{"formula": "Na₂SrSbH", "sg": "P4/mmm, tetragonal", "xc": "MN12-SX", "calculated electronic band gap [eV]": 0.99}
{"formula": "KTO", "sg": "Pm3̄m, cubic", "measured": "band gap 3.5 eV (powder, diffuse reflectance)", "xc": "optPBE-vdW", "calculated electronic band gap [eV]": 2.15}
{"formula": "CdI2-type hafnium diselenide", "case": "-1.2% isotropic strain within the (0001) plane", "measured": "HfSe2 (P-3m1): band gap 1.13 eV (n-type)", "xc": "HSE06+D3(BJ)", "calculated electronic band gap [eV]": 0.96}
{"formula": "B20 RuGe", "case": "uniaxial [110] strain of +1%", "measured": "unstrained RuGe (B20 cubic, P213): band gap 0.15 eV (ceramic, electrical resistivity)", "xc": "HSE", "calculated electronic band gap [eV]": 0.61}
{"formula": "BeCd₂Hg₃Te₆", "sg": "P3m1, trigonal", "xc": "HISS", "calculated electronic band gap [eV]": 1.00}
{"formula": "MgV₃N", "sg": "Pm3̄m, cubic", "xc": "PBEsol+DMFT", "calculated electronic band gap [eV]": 0.00}
{"formula": "ordered Sr₀.₅Ca₀.₅AlSiO₄F", "sg": "C2, monoclinic", "case": "-0.75% isotropic strain within the (010) plane", "xc": "HSE", "calculated electronic band gap [eV]": 7.23}
{"formula": "BaSrPdMg", "sg": "R3m, rhombohedral", "xc": "r²SCAN", "calculated electronic band gap [eV]": 0.00}
{"formula": "HfNbC₂", "sg": "P6̄m2, hexagonal", "xc": "r²SCAN", "calculated electronic band gap [eV]": 0.00}
{"formula": "ScMnCo₄", "sg": "F4̄3m, cubic", "xc": "HSE12s", "calculated electronic band gap [eV]": 0.00}
{"formula": "ordered Mg₀.₅Cd₀.₅O", "sg": "R3̄m, rhombohedral", "xc": "HSE", "calculated electronic band gap [eV]": 2.87}
{"formula": "CdBeSSe", "sg": "Pmn21", "xc": "r2SCAN+D3(BJ)-ATM", "calculated electronic band gap [eV]": 2.48}